[r2SCAN] La4GeZrO10 [#38]: density = 5.401 g/cm³, mean distance to the nearest neighbour = 2.098 Å, lattice constant a = 10.90 Å, lattice constant b = 4.178 Å, lattice constant c = 11.88 Å, mean distance from the Ge site to its 6 nearest neighbours = 1.988 Å
[r2SCAN] NbRb3Te4 [#217]: hole mass (harmonic mean over directions) = 0.870 m_e, elastic constant C11 = 26.39 GPa, elastic constant C12 = 4.38 GPa, elastic constant C44 = -2.81 GPa
[r2SCAN+D3(BJ)-ATM+SOC] C14H4Cl6N4 [#2] (remark: doubtful): mean electron effective mass = 4.83 m_e
[HSE06+D3] SnCl3Br [#31], external pressure of 1 GPa: computed band gap = 4.24 eV
[PBEsol] Al4NP2Sb [Pmm2]: volume = 19.0 Å³/atom
[PET-OMat-S (machine-learned potential)] BaNb3O8 [C2/m]: lowest optical phonon at the zone centre (negative if imaginary) = 40.56 cm⁻¹
[PBEsol] Co3W [#166]: net magnetic moment = 0.15 μB/atom
[MACE-MPA-0 (machine-learned potential)] SnSbO4 [#119] (remark: without LO-TO splitting): highest zone-center phonon frequency = 538 cm-1
[MS-B86bl] TiSn2Te6 [R-3], R-3 order with 33% unlike pairs (remark: doubtful: it includes the strain energy of another functional's geometry): energy relative to the R-3 order with 67% unlike pairs = -3.126 meV/atom
[HSE06] NiPdRb2H6 [#164], in the K2PdNiH6 lattice: computed band gap = 0.78 eV
[PET-OMat-S (machine-learned potential)] Al6AsSb5 [#25]: shear modulus (Hill average) = 29.47 GPa, Young's modulus (Hill average) = 74.09 GPa, Poisson's ratio (Hill average) = 0.257, Vickers hardness (empirical estimate) = 4.451 GPa, longitudinal speed of sound in a polycrystal = 4.727 km/s, transverse speed of sound in a polycrystal = 2.704 km/s
[PBEsol] VHf5C6 [#12] (remark: doubtful: two programs disagree under PBEsol): extinction coefficient at 589 nm = 2.404, extinction coefficient at 193 nm = 1.963
[TPSS] defect chalcopyrite Ga2MnSe4, -0.5% uniaxial deformation along [001]: net magnetic moment = 0.71 μB/atom
[r2SCAN+D3(BJ)] HfGeSeTe3 [#36]: computed band gap = 0.66 eV
[HSE06] sphalerite-type CdSe, +1.6% (110) biaxial strain: computed band gap = 1.36 eV; vs experimental value: unstrained CdSe (zincblende, F-43m): band gap 1.7 eV (300 K)
[HSE06] Hg2Au2La [#139]: formation energy = -0.51 eV/atom
[r2SCAN] X2 phase Y2SiO5, -2% (001) biaxial strain: lattice constant a = 14.15 Å, lattice constant b = 6.606 Å, lattice constant c = 10.47 Å, density = 4.559 g/cm³, mean distance to the nearest neighbour = 1.836 Å, shortest distance from Y to its first shell of neighbours = 2.192 Å; vs experimental value: Y2SiO5 (C2/c): a = 14.406, b = 6.728, c = 10.421 Å (diffraction, on the paper's own axes); unstrained Y2SiO5 (C2/c): density 4.54 g/cm³
[B3PW91] C7H7NO3Se [P-1]: computed band gap = 3.28 eV
[HSE06] BaBF5 [Pmn21], +1% biaxial strain in the (001) plane: lattice constant a = 5.057 Å, lattice constant b = 8.677 Å, lattice constant c = 4.485 Å, density = 4.103 g/cm³, mean distance to the nearest neighbour = 1.767 Å, shortest distance from B to its first shell of neighbours = 1.376 Å
[r2SCAN] Al2FeLa3O9 [#65], +0.8% uniaxial deformation along [010]: lattice constant a = 5.402 Å, lattice constant b = 16.37 Å, lattice constant c = 3.828 Å, density = 6.577 g/cm³, mean distance to the nearest neighbour = 2.046 Å, shortest distance from La to its first shell of neighbours = 2.652 Å
[WC] MgAu2Ga [P63/mmc], +1.5% biaxial strain in the (11-20) plane: density of states within about 0.2 eV of the Fermi level = 0.217 states/eV per atom, energy relative to the unstrained cell = 3.610 meV/atom, mean in-plane stress, positive in tension = 2.191 GPa
[WC] Al5Co [#164]: density of states within about 0.2 eV of the Fermi level = 0.473 states/eV per atom, spin polarisation near the Fermi level = -12.98 %, largest spin moment on one atom = 0.502 μB
[rev-vdW-DF2] V2PtSe6 [#12], FM: net magnetic moment = 0.11 μB/atom
[r2SCAN] ZnPd3Mg4 [#166]: elastic constant C33 = 172.5 GPa, elastic constant C44 = 29.91 GPa, Poisson's ratio (Hill average) = 0.340, longitudinal speed of sound in a polycrystal = 4.645 km/s, transverse speed of sound in a polycrystal = 2.289 km/s, elastic Debye temperature = 303.3 K